crystal  space group  system  method  mean atomic volume [Å³/atom]  lab value
NbFeNiGa  I-4m2, tetragonal  -  MACE-MPA-0 (machine-learned potential)  13.3  -
ordered Rb0.25K0.75CuO  Imm2, orthorhombic  -  DFT (r2SCAN)  21.9  -
AgAl6  C2/m  -  BEEF-vdW  16.7  -
hexagonal Li3Sb  P63/mmc  -  hybrid DFT (HSE06)  19.5  volume 19.88 Å³/atom (diffraction)
HfAu2CuZn2  C2/m, monoclinic  -  SevenNet-l3i5 (machine-learned potential)  16.6  -
Pb2SnSSe2  P-3m1, trigonal  -  HISS  27.5  -
HP3-silicon disulfide  -  -  DFT (r2SCAN)  22.3  volume 21.34 Å³/atom (diffraction)
InAl3PAs3  Pmm2  -2% uniaxial strain along [010]  DFT (r2SCAN)  23.3  -
FePd2Pt  P4/mmm, tetragonal  -  SevenNet-l3i5 (machine-learned potential)  14.8  -
AuInGe  F-43m, cubic  -  PET-OMAD-S (machine-learned potential)  21.8  -
PbSnTe2  R3m, rhombohedral  +1.2% uniaxial deformation along [1-100]  CHGNet 0.3.0 (machine-learned potential)  34.6  -
TaNb4  I4/m  -  r²SCAN+SOC  18.0  -
aluminum arsenide  P4_2/mnm, tetragonal  -  DFT (PBEsol)  24.0  AlAs (F-43m): volume 22.67 Å³/atom (diffraction)
RuPdP  P4/nmm, tetragonal  -  MACE-MPA-0 (machine-learned potential)  14.5  -
antifluorite Li2Te  Fm-3m  -  hybrid DFT (HSE06)  22.7  volume 22.93 Å³/atom (diffraction)
InGa2N2As  Imm2, orthorhombic  -  MS-PBEl  16.3  -